Calculated properties

When Ta4NbMo (Amm2) is calculated with MACE-MPA-0 (machine-learned potential), the bulk modulus B is 209 GPa.
We ran r²SCAN on La2Ni3Si (P-6m2) and found that its ρph(300 K) in the ab plane is 31.99 μΩ cm, its phonon-limited resistivity along the c axis at 300 K is 70.96 μΩ cm, its e-ph coupling constant is 0.258 and its electronic MFP λe (T = 300 K) is 5.844 nm.
We ran GGA-PBEsol on SnCoMn2 (F-43m) (under uniaxial strain of +2.4% in the [111] direction) (remark: doubtful) and found that its frequency of the lowest Γ-point optical mode (negative values denote imaginary frequencies) is 180.8 cm⁻¹.
We ran GGA-PBEsol on NbPd (Pmma) and found that its cell volume per atom is 15.8 Å^3/atom.
When Al2ZnO4 spinel (Fd-3m) (under uniaxial strain of -2.25% in the [111] direction) is calculated with DD-PBE0, the calculated band gap Eg is 7.32 eV.
When GaInZnSeS2Te (P1) is calculated with GGA-PBEsol, the CBM effective mass is 0.16 m₀.
We ran LDA on VHf2S2Se4 (P3m1) (remark: doubtful: it includes the strain energy of another functional's geometry) and found that its E_f is -1.16 eV/atom.
We ran LDA on B2CTe (I-42d) and found that its stiffness matrix element C44 is 182.8 GPa, its ν (Hill average) is 0.174, its vL (polycrystal) is 7.970 km/s, its polycrystalline shear wave velocity is 5.006 km/s and its elastic Debye temperature θD is 737.4 K.
When Ti2GeC (R3m) is calculated with MACE-MPA-0 (machine-learned potential), the frequency of the lowest Γ-point optical mode (negative values denote imaginary frequencies) is 105.3 cm⁻¹.
We ran r²SCAN on PbTi3B (Pm-3m) (in the Ti3GaB lattice) and found that its DOS within ~0.2 eV of EF is 0.646 states/eV per atom and its max. atomic spin moment ms is 0.000 μ_B.
When fct PtCo (+2.4% strain along the [110] axis, no transverse cell relaxation) is calculated with MACE-MPA-0 (machine-learned potential), the strain energy per atom is 8.142 meV atom⁻¹ and the tension-positive uniaxial stress is 7.845 GPa.
We ran r²SCAN on ordered Mg0.2Hg0.4Zn0.4Te (I-4m2) and found that its CBM effective mass is 0.08 m₀.
When CdPb7Te8 (Pmmm) is calculated with GFN1-xTB (tight binding) (remark: without LO-TO splitting), the top zone-centre optical mode is 158 cm⁻¹.
We ran AM05 on VBi2SbO8 (I-4) (10 GPa) and found that its calculated band gap Eg is 2.11 eV.
When ordered In0.25Al0.75Sb0.5P0.5 (P3m1) (under uniaxial strain of +0.5% in the [1-100] direction) is calculated with HSE, the calculated minimum direct band gap is 0.784 eV, the strain energy per atom is 0.196 meV atom⁻¹ and the tension-positive uniaxial stress is 0.482 GPa.
When Au2NbTaLa (I-4m2) is calculated with optB88-vdW, the cell volume per atom is 22.1 Å^3/atom.
We ran r2SCANh on InYK2O4 (P2/m) and found that its calculated band gap Eg is 4.06 eV.
When NiZr2Si (P21/m) is calculated with BLYP, the DOS within ~0.2 eV of EF is 1.029 states/eV per atom.
We ran PBEsol+D3(BJ) on N (P42/mnm) (at 2 GPa) and found that its cell volume per atom is 15.5 Å^3/atom.
We ran AM05 on BaRbSbCl6 (P312) and found that its E_f is -1.65 eV/atom.
We ran PET-OMat-S (machine-learned potential) on ordered Zr0.5Ti2.5ZnIn2 (I4mm) and found that its bulk modulus B is 95 GPa.
When LaCuO2 (P63/mmc) is calculated with AM05, the cell volume per atom is 18.0 Å^3/atom. Measurements on LaCuO2 (R-3m) find a volume of 18.10 Å³/atom (diffraction).
We ran r²SCAN on ThNa2K2S4 (C2/m) and found that its E_f is -1.73 eV/atom.
When MnSF (P3m1) is calculated with r2SCAN+rVV10 (remark: not the ground state), the E_f is -1.69 eV/atom.